Computed values

| crystal | space group | system | method | remark | result | expt. |
|---|---|---|---|---|---|---|
| AlB2-type CrB2 | - | +1.5% biaxial strain in the (0001) plane | DFT-LDA | - | lowest ω_opt(Γ) (< 0 if imaginary) 431.4 cm-1 | - |
| Sr3Fe2O4Br2 | I4/mmm, #139 | - | GGA-PBEsol | - | bulk modulus K 37 GPa | - |
| MgCd2Zn2O5 | P1, #1 | -1% biaxial strain in the (001) plane | r²SCAN | - | cell volume per atom 13.4 A^3/atom | - |
| Hg2GeSiAs4 | P1, #1 | - | GGA-PBEsol | - | density of states N(E) averaged over approximately EF ± 0.4 eV 0.236 states/eV per atom | - |
| Mn5CuGe2 | Amm2, #38 | -3% uniaxial strain along [010] | GGA-PBEsol | - | calculated band gap 0.00 eV | - |
| HfZrTi2Mn2Ru2 | P-4m2, #115 | - | GGA-PBEsol | doubtful | DOS spin polarization near EF -30.14 % | - |
| CdZrN2 | P3m1, #156 | - | rSCAN | - | hole effective mass (harmonic mean over directions) 0.435 m0 | - |
| Na2Mo2O7 | P-1 | - | SevenNet-0 (machine-learned potential) | - | cell volume per atom 15.1 A^3/atom | - |
| SrPb2Te3 | P-3m1, #164 | - | MS2 | - | calculated minimum direct band gap 1.288 eV | - |
| AgCu7 | Fm-3m, #225 | - | vdW-DF | - | density of states N(E) averaged over approximately EF ± 0.2 eV 0.317 states/eV per atom | - |
| Ti5WZn2 | I4/mmm, #139 | - | DFT-LDA | - | cell volume per atom 14.9 A^3/atom | - |
| α-Li3N | - | +2% biaxial strain in the (0001) plane, other dimensions held | AM05 | - | E_strain 3.790 meV per atom; mean in-plane stress σ∥ (positive = tensile) 2.759 GPa | - |
| NiAs-type TiTe | P63/mmc | at 3 GPa | r²SCAN+D3(BJ)-ATM | - | density of states N(E) averaged over approximately EF ± 0.2 eV 0.638 states/eV per atom; Fermi-surface average of vF 2.171 10⁵ m/s | - |
| In4Al2N3Sb3 | P3m1, #156 | at 1.5 GPa | r²SCAN+rVV10 | - | density of states N(E) averaged over approximately EF ± 0.4 eV 0.328 states/eV per atom | - |
| LiTaTe2 | P63/mmc, #194 | - | GGA-PBEsol | - | ΘD (elastic) 248.5 K | - |
| Cs2CaClI3 | Immm, #71 | - | r²SCAN | - | shear modulus (VRH average) 6.22 GPa; Young's modulus E in the Hill approximation 16.32 GPa; νH 0.311; longitudinal sound speed in the polycrystalline material 2.486 km/s; transverse sound velocity vt of the polycrystalline aggregate 1.302 km/s | - |
| Sr2PtNi3 | R-3m | - | GGA-PBEsol | - | bulk modulus K 101 GPa | - |
| Y3As2Bi | P-3m1, #164 | P3m1 order with 33% unlike pairs | MS-PBEl | doubtful: it includes the strain energy of another functional's geometry | E_rel (reference: P-3m1 ordering, 33% unlike pairs) -0.443 meV per atom | - |
| Ni3SbI3 | Pm | - | PET-OMat-S (machine-learned potential) | - | heat of formation -0.05 eV/atom | - |
| Sr3Zn | P4/mmm, #123 | +2% biaxial strain in the (001) plane | HSE | - | calculated band gap 0.00 eV | - |
| NiAgCuAl | Pmmm, #47 | +3% biaxial strain in the (001) plane, other dimensions held | LAK | - | calculated band gap 0.00 eV | - |
| PbZrO3 | R-3c, #167 | - | SevenNet-0+D3(BJ) (machine-learned potential) | - | cell volume per atom 14.4 A^3/atom | PbZrO3 (Pbam): volume 14.25 Å³/atom (300 K, diffraction) |
| Cd2Hg3Te5 | I-4m2, #119 | - | PET-OMat-S (machine-learned potential) | - | heat of formation -0.28 eV/atom | - |
| ScCo2C | P6222 | at 10 GPa | GGA-PBEsol | - | cell volume per atom 10.6 A^3/atom | - |